First-principles data

MACE-MPA-0 (machine-learned potential) gives Nb6WC2N5 (P3m1) (+1.5% (0001) biaxial strain) a volume of 11 Å³/atom. DFT-PBE gives AuCu5Sn6 (C2/m) (+3% biaxial strain in the (010) plane) a volume of 21 Å³/atom. PET-OMAD-S (machine-learned potential) predicts that MoPt2Si3 (Pmc21) (-1% biaxial strain in the (001) plane) has a volume of 14 Å³/atom. Experiment gives unstrained MoPt2Si3 (Pmc21) a volume of 14.57 Å³/atom (293 K, diffraction). PET-OMat-S (machine-learned potential) gives TaN (I41md) (-1% biaxial strain in the (110) plane) a volume of 11 Å³/atom. In the lab, unstrained TaN (P6/mmm) shows a volume of 11.28 Å³/atom (diffraction). SevenNet-0 (machine-learned potential) gives AuCu3Sn4 (P2/m) (+1.6% biaxial strain in the (001) plane) a volume of 21 Å³/atom. PBE+D3(BJ) predicts that 2H-GaSb has a volume of 29 Å³/atom. DFT-PBEsol predicts that Pt3PdSi2 (Amm2) (+1% (010) biaxial strain) has a volume of 14 Å³/atom. DFT-r2SCAN gives V5CN4 (R-3m) (external pressure of 9 GPa) a volume of 8 Å³/atom. DFT-PBEsol predicts that ordered Ge1.5Si1.5N4 (Pm) (-1.5% (100) biaxial strain) has a volume of 11 Å³/atom. SevenNet-l3i5 (machine-learned potential) predicts that MgCdSn2Se4 (Cmmm) (uniaxial strain ∥ [001]: -0.8%) has a volume of 25 Å³/atom. PBE+U predicts that ScZn2CrO5 (P63/mmc) has a volume of 12 Å³/atom. SevenNet-0 (machine-learned potential) gives HfZrO4 (R-3m) a volume of 11 Å³/atom. DFT-PBE predicts that Cd3S2Se (P3m1) (external pressure of 3 GPa) has a volume of 26 Å³/atom. DFT-r2SCAN gives HfSnZr2O6S2 (Fmm2) a volume of 15 Å³/atom. GFN1-xTB (tight binding) predicts that AlB5As6 (Amm2) (external pressure of 0.5 GPa) has a volume of 17 Å³/atom. MACE-MPA-0 (machine-learned potential) gives C40 TaSi2 (P6422) a volume of 14 Å³/atom. In the lab, it shows a volume of 14.47 Å³/atom (diffraction). DFT-PBE gives Ta5TiC6 (Pmmm) a volume of 11 Å³/atom. DFT-PBEsol predicts that InGaAlSb3 (P1) (P1 ordering, 62% unlike pairs) has a volume of 31 Å³/atom. PBE+U predicts that Ni3GeO5 (P4/nmm) has a volume of 11 Å³/atom. PET-OMat-S (machine-learned potential) gives MoOS (F-43m) a volume of 14 Å³/atom. WC gives Cd3SeTe2 (Imm2) (+0.75% (010) biaxial strain) a volume of 33 Å³/atom. DFT-PBE predicts that Y3InN4 (R-3m) has a volume of 14 Å³/atom. PET-MAD-S 1.6+D3(BJ) (machine-learned potential) predicts that SnSi2CGe2 (P3m1) (+2% (0001) biaxial strain) has a volume of 20 Å³/atom. PET-OMat-S (machine-learned potential) predicts that Hf4NbN5 (I4/mmm) (+2.4% biaxial strain in the (100) plane) has a volume of 12 Å³/atom.